crystal & space group & system & method & remark & result & measured \\
\hline
BaAl$_2$TiO$_6$ & P4/mmm, No. 123 & - & rSCAN & - & theoretical minimum direct band gap 0.930 eV & - \\
Mg$_2$SiGeO$_6$ & R3, No. 146 & under biaxial strain of +1.5% in the (0001) plane, other dimensions fixed & PBE0@PBE & - & theoretical electronic band gap 7.20 eV & - \\
HfZr$_3$O$_8$ & P-4m2, No. 115 & -1.5% biaxial strain parallel to (001) & DFT (PBE) & doubtful & direction-averaged hole mass m$_h$ (harmonic mean) 1.252 m_0 & - \\
B4 magnesium monoxide & - & at the lattice parameters of ZnO & HSE03 & - & theoretical minimum direct band gap 5.051 eV & unstrained MgO (cubic, Fm-3m): band gap 7.5 eV \\
rubidium hexafluorotitanate(IV) & P-3m1, No. 164 & - & DFT (PBE) & - & static relative permittivity 8.9 & - \\
Ba$_2$ZrTiO$_6$ & P4/mmm, No. 123 & +2% biaxial strain parallel to (001) & DFT (PBE) & - & ε$_{zz}$ (z normal to the (001) plane) -1.199 % & - \\
LiAlTi2O6 & P4/mmm & on the lattice of LiAlZr2O6 & DFT (PBEsol) & - & theoretical minimum direct band gap 0.851 eV & - \\
W4VN5 & I4/m & at 1.5 GPa & DFT (PBEsol) & doubtful & D(E) averaged from about 0.2 eV below to about 0.2 eV above E$_F$ 0.540 states/eV per atom; maximum spin magnetic moment on a single atom 1.727 μ_B & - \\
CrNiTe$_2$ & P-3m1, No. 164 & uniaxial strain ∥ [11-20]: -1.5% & DFT (PBEsol) & - & mean transverse normal strain 0.509 % & - \\
In$_3$Al$_5$ & P2/m, No. 10 & - & DFT (PBEsol) & doubtful: the cells may differ in a second way, such as a distortion that only some of them made, so their differences needn't come from the stated change & atomic volume 19.9 A^3/atom & - \\
L12-ordered CrPt$_3$ & - & - & DFT (LDA) & doubtful & average band velocity magnitude at E$_F$ 3.022 10⁵ m/s & - \\
CoPtCu$_2$ & P2/m, No. 10 & - & MACE-MPA-0 (machine-learned potential) & - & G$_{VRH}$ 70.21 GPa; isotropic Young's modulus in the Voigt–Reuss–Hill (VRH) scheme 185.7 GPa; Hill-averaged Poisson ratio 0.323; polycrystalline longitudinal sound velocity 4.668 km/s; polycrystalline transverse sound velocity 2.388 km/s; Debye characteristic temperature from elastic data 340.1 K & - \\
Hf$_2$W$_2$C$_3$ & R-3m, No. 166 & - & DFT (PBE) & - & atomic volume 12.8 A^3/atom & - \\
EuGe2-type calcium disilicide & - & -2.25% biaxial strain parallel to (11-20) & DFT (PBEsol) & without LO-TO splitting & maximum zone-center phonon frequency (no LO-TO splitting) 458 cm^-1 & unstrained CaSi2 (layered Zintl phase, R-3m): highest zone-centre phonon 415 cm⁻¹ (powder, Raman spectroscopy) \\
PtNiSi & F-43m, No. 216 & - & vdW-DF-cx & - & N(E$_F$) 0.585 states/eV per atom; average band velocity magnitude at E$_F$ 6.814 10⁵ m/s & - \\
Ga$_2$TeSe & P-6m2, No. 187 & at a pressure of 4 GPa & PBE+D3(BJ) & - & (V − V$_0$)/V$_0$ -9.412 % & - \\
NbWMo$_2$Se$_8$ & P3m1, No. 156 & at a pressure of 2 GPa & GFN1-xTB (tight binding) & - & D(E) averaged from about 0.4 eV below to about 0.4 eV above E$_F$ 0.288 states/eV per atom & - \\
MnFe$_2$Ni$_9$ & P-3m1, No. 164 & -3% biaxial strain parallel to (0001) & DFT (PBEsol) & - & atomic volume 10.2 A^3/atom & - \\
L10 NiFe & P4/mmm, No. 123 & uniaxial strain ∥ [001]: +1.5% & DFT (PBE) & - & mean transverse normal strain -0.481 % & - \\
CrMnB$_4$ & Pmmm, No. 47 & - & DFT (PBEsol) & not the ground state & ρ$_{calc}$ 5.652 g/cm³; mean nearest-neighbour distance 1.888 Å; cell length a 2.877 Å; unit cell dimension b 2.969 Å; unit-cell parameter c 5.165 Å; mean bond length between the Cr site and its 12 nearest neighbours 2.244 Å & - \\
GeBiSbTe4 & P2/m & - & DFT (PBE) & - & shortest Te–neighbor distance in the first coordination shell 2.960 Å; d$_{max}$ from Te to its first coordination shell 3.369 Å & - \\
vanadium disilicide & Cmcm, No. 63 & at the lattice parameters of TiSi$_2$ & DFT (PBE) & - & D(E) averaged from about 0.2 eV below to about 0.2 eV above E$_F$ 0.609 states/eV per atom & - \\
titanium(III) nitride & - & - & DFT (PBEsol) & - & D(E) averaged from about 0.2 eV below to about 0.2 eV above E$_F$ 0.401 states/eV per atom; average band velocity magnitude at E$_F$ 7.371 10⁵ m/s & - \\
CaCd$_2$ZnO$_4$ & Amm2, No. 38 & - & DFT (PBEsol) & - & electron band mass 0.14 m_0 & - \\